First-principles data

DFT-PBEsol gives AlGaS3 in Pmm2 a V/N of 21 Å³/atom.
N12-SX predicts that Li₃AcSb₂ in No. 164 (lattice fixed to that of Li₃AcBi₂) has a theoretical minimum direct band gap of 1.095 eV.
PET-OMat-S (machine-learned potential) gives MnNi₅ in No. 44 (remark: not the ground state) an elastic-constant Debye temperature T_D of 436.5 K.
PBEsol+DMFT predicts that SrLa2NbO6 in R-3 has a largest lasting magnetic moment of any d shell in the paramagnetic regime of 0.720 μ_B and an instantaneous d-shell moment (maximum over sites) of 1.449 μ_B.
DFT-PBEsol predicts that Y6PbGe3Si4 in P1 (-1.5% biaxial strain in the (001) plane) has a V/N of 21 Å³/atom.
PET-OMat-S (machine-learned potential) predicts that Ca₃Ni₈In in No. 160 has a bulk modulus K of 102 GPa.
RPA@r²SCAN predicts that HfZrNbN2 in R3m has an E_form of -1.4 eV/atom.
Stillinger-Weber (force field) gives Zn₄SSeTe₂ in No. 121 a lowest zone-center optical phonon frequency (negative if imaginary) of 104.0 cm⁻¹.
DFT-r2SCAN gives In₂Al₂B₃N₇ in No. 44 an effective mass of electrons of 0.34 m0.
CHGNet 0.3.0 (machine-learned potential) predicts that Nb3Mo13 in Amm2 (-0.8% biaxial strain in the (001) plane) has a strain energy per atom of 1.021 meV/atom and an average of the two in-plane principal stresses (tension taken as positive) of -1.308 GPa.
DFT-HSE06 gives Ag₁₅P₄S₁₆Cl₃ in No. 220 ((110)-plane biaxial strain: +3%) a theoretical band-gap energy of 2.4 eV.
RPA@r²SCAN predicts that V₃Cr₂ in No. 166 has an E_form of -0.1 eV/atom.
PET-OMAD-S (machine-learned potential) predicts that AgSnTlS₃ in No. 63 ((001)-plane biaxial strain: -0.8%) has a V/N of 22 Å³/atom.
DFT-r2SCAN gives moganite (SiO₂) ([100] axis strained uniaxially by -3%) a theoretical band-gap energy of 6.7 eV. Experimentally, unstrained SiO2 (phase not stated) has a band gap of 9.0 eV (300 K).
GFN1-xTB (tight binding) predicts that In₃PAs₂ in No. 44 ((001)-plane biaxial strain: -1.6%) has a V/N of 27 Å³/atom.
HSE06+D3 predicts that C₂HgN₂ in No. 122 (under 2 GPa) has a V/N of 18 Å³/atom. In the lab, C2HgN2 (I-42d) at ambient pressure shows a volume of 20.64 Å³/atom (diffraction).
DFT-PBEsol predicts that Ga₄Al₄P₅As₃ in No. 25 (remark: doubtful) has an effective mass of electrons of 0.25 m0.
DFT-r2SCAN gives L12 TiNi₃ in No. 221 (remark: doubtful: the average over energy may be far from the value at the Fermi level itself, and can even change the other way) a DOS within ~0.2 eV of E_F of 0.398 states/eV per atom.
HSEsol gives CoCuAs in No. 216 a theoretical band-gap energy of 0.0 eV.
DFT-PBEsol gives Ti₃W₃Al₂C₄ in No. 156 (+1.6% strain along [0001], no Poisson relaxation) a theoretical band-gap energy of 0.0 eV.
r²SCAN+D3(BJ) gives Sc₃TeS₂ in No. 164 ((0001)-plane biaxial strain: -1.5%) a (0001) out-of-plane strain of 1.096 %.
DFT-r2SCAN predicts that Li3CeSb2 in P-3m1 has a strong optical absorption onset E_onset at 10 μm⁻¹ of 1.370 eV, an optical reflectance for 589 nm light of 41.26 %, a n at 589 nm of 3.848, a k at 589 nm of 1.643, a n at 193 nm of 1.109 and a k at 193 nm of 2.317.
DFT-HSE06 gives Cu₆TaVTe₈ in No. 115 (+3% (110) biaxial strain, out-of-plane dimension fixed) a theoretical band-gap energy of 1.5 eV.
PET-OMat-S (machine-learned potential) gives Nb₂Cu₃ in No. 139 a lowest zone-center optical phonon frequency (negative if imaginary) of 122.7 cm⁻¹.